First-principles data

r2SCAN+U predicts that cubic Ba$_2$NbNiO$_6$ (space group Fm$\bar{3}$m, no. 225) has a bulk modulus of 139 GPa.
r²SCAN gives hexagonal KPSn (space group P6$_3$mc, no. 186) a bulk modulus of 31 GPa.
r²SCAN gives trigonal CMoRe$_2$ (space group P3m1, no. 156) a bulk modulus of 365 GPa.
r²SCAN gives Ba2Cu5Si2 (space group Cmcm) a bulk modulus of 61 GPa.
GGA-PBEsol predicts that LiNi2Si2 (space group I4/mmm) has a bulk modulus of 119 GPa.
r²SCAN gives orthorhombic AlBeGdO$_4$ (space group Pnma, no. 62) a bulk modulus of 179 GPa.
r²SCAN gives orthorhombic Ba$_{16}$Cu$_7$LaO$_{48}$TaTe$_7$ (space group Cmmm, no. 65) a bulk modulus of 120 GPa.
r²SCAN predicts that monoclinic BaCaCoN$_2$ (space group C2/m, no. 12) has a bulk modulus of 58 GPa.
r2SCAN+U predicts that beta-NaO$_3$V has a bulk modulus of 48 GPa.
r²SCAN predicts that orthorhombic Mg$_2$N$_2$Zn (space group Ibca, no. 73) has a bulk modulus of 129 GPa.
r²SCAN predicts that rhombohedral CInSnTi$_2$ (space group R3m, no. 160) has a bulk modulus of 117 GPa.
r2SCAN+rVV10 gives rhombohedral Ba$_{32}$OTe$_{31}$ (space group R3m, no. 160) a bulk modulus of 31 GPa.
r2SCAN+rVV10 gives monoclinic O$_{32}$Ti$_{13}$W$_2$ (space group C2, no. 5) a bulk modulus of 193 GPa.
r²SCAN gives MgNiGeO4 (space group Imma) a bulk modulus of 193 GPa.
r2SCAN+rVV10 predicts that tetragonal AsO$_6$SbZn (space group P4$_2$nm, no. 102) has a bulk modulus of 213 GPa.
r²SCAN predicts that TiV2Ru2 (space group I4/mmm) has a bulk modulus of 243 GPa.
r²SCAN gives orthorhombic IO$_4$Sr$_2$V (space group Pbcm, no. 57) a bulk modulus of 60 GPa.
r²SCAN predicts that orthorhombic CuSb$_2$ (space group Pnnm, no. 58) has a bulk modulus of 75 GPa.
r2SCAN+rVV10 predicts that orthorhombic Ge$_4$O$_{10}$Pb (space group Pnnm, no. 58) has a bulk modulus of 224 GPa.
r²SCAN predicts that rhombohedral In$_3$LuO$_6$ (space group R3, no. 146) has a bulk modulus of 172 GPa.
r2SCAN+rVV10 predicts that tetragonal Be$_3$CdPo$_4$ (space group I$\bar{4}$2m, no. 121) has a bulk modulus of 48 GPa.
GGA-PBEsol predicts that BaGeN2 (space group Cmce) has a bulk modulus of 95 GPa.
r2SCAN+D4 gives 2H-Se$_2$V a bulk modulus of 39 GPa. Experimentally, Se2V (1T trigonal, P-3m1) has a bulk modulus of 46.5 GPa (300 K, high-pressure powder x-ray diffraction).
r²SCAN predicts that orthorhombic Sb$_3$SnTi$_2$ (space group Fmm2, no. 42) has a bulk modulus of 92 GPa.
r²SCAN predicts that Sc3ZrN (space group R3m) has a bulk modulus of 90 GPa.
r²SCAN predicts that tetragonal B$_4$Sc (space group P4/mbm, no. 127) has a bulk modulus of 183 GPa.
r2SCAN+rVV10 predicts that orthorhombic MnReSe$_{16}$W$_6$ (space group Amm2, no. 38) has a bulk modulus of 49 GPa.
r²SCAN gives cubic CaN$_8$Ti$_6$V (space group Fm$\bar{3}$m, no. 225) a bulk modulus of 268 GPa.
r²SCAN predicts that Lu5Y6AgO18 (space group Cm) has a bulk modulus of 150 GPa.
r²SCAN predicts that tetragonal AgLaOPo (space group P4/nmm, no. 129) has a bulk modulus of 63 GPa.
r2SCAN+rVV10 gives HgSc2S4 (space group Fd-3m) a bulk modulus of 79 GPa.
r²SCAN gives cubic ordered Ba$_{0.25}$Sr$_{0.75}$O (space group Pm$\bar{3}$m, no. 221) a bulk modulus of 88 GPa.